Experiment gives KCl (Fm-3m) a = 6.29 Å (face-centered cubic, powder). Within r²SCAN+rVV10, rock-salt KCl is found to have a cell length a of 6.234 Å.
Experimentally, TeO2 (P41212) has an electronic permittivity of 5.38 (alpha, tetragonal paratellurite, single crystal, along c, 300 K, FT-IR reflectance). paratellurite (TeO2) (geometry optimized at the r²SCAN+rVV10 level) was studied in r²SCAN, where its clamped-ion dielectric permittivity ε(∞) equals 5.18.
Measurements on Y2C (R-3m) find a = 3.625, c = 17.964 Å (diffraction). Y2C electride in R-3m was studied in PBE+D3, where its cell length a equals 3.576 Å and its c-axis length equals 18.114 Å.
When Cu4O3 (I41/amd) is measured, the volume is 12.09 Å³/atom (diffraction). tetragonal Cu4O3 in I4_1/amd was studied in B3LYP, where its atomic volume equals 12.4 Å³/atom.